First-principles data

[r2SCAN] BiI3-type iron trichloride: total magnetic moment per atom = 0.00 μ_B/atom
[PBEsol] trigonal elemental selenium (P3_121, #152): calculated minimum direct band gap = 1.094 eV; vs expt.: smallest direct gap 1.95 eV (at an unstated temperature)
[HSE06] LiCrSi2O6 pyroxene (C2/c, #15), FM: calculated bandgap = 4.96 eV
[PW91] ordered Ga0.75Al0.25As (P-4m2, #115): calculated bandgap = 0.67 eV; vs expt.: Ga0.75Al0.25As (alloy, F-43m): band gap 1.81 eV (film, 300 K, direct, reflectivity)
[PBEsol] CuInSn2O6 (Pmm2, #25), uniaxial [001] strain of -2.4%: a-axis lattice constant = 3.446 Å, unit-cell edge length b = 7.939 Å, c-axis length = 4.981 Å, density = 6.235 g cm⁻³, mean nearest-neighbour distance = 2.000 Å, d_min(Sn–first shell) = 1.951 Å
[PBE0@PBE] MgGeO2 (P4mm, #99), with the lattice vectors of MgSnO2: calculated minimum direct band gap = 4.124 eV
[r2SCAN] TlCaBr3 (Pm-3m), on the lattice of CsCaBr3: m_e* = 0.51 m0
[PBEsol] PrN (praseodymium(III) nitride) (Fm-3m, #225), biaxially strained by -0.5% in the (001) plane: density of states within about 0.2 eV of the Fermi energy = 3.376 states/eV per atom, mean Fermi velocity ⟨v_F⟩ = 0.632 10⁵ m/s, spin polarization P close to the Fermi level = 93.04 %, maximum site-projected spin moment = 1.667 Bohr magnetons, strain energy = 0.879 meV/atom, mean in-plane stress σ_∥ (positive = tensile) = -1.505 GPa
[HSE06@PBE] BaAl2SnO6 (R32), at 4.5 GPa: calculated bandgap = 1.65 eV
[LDA] MgCdS2 (P3m1): calculated bandgap = 1.87 eV
[rev-vdW-DF2] ordered Si1.5Ge0.5C (P3m1, #156), at 1 GPa: mean atomic volume = 13.8 A^3/atom
[vdW-DF-C09] ordered W0.25Mo0.75S2 (Imm2, #44) (remark: doubtful): m_e* = 0.57 m0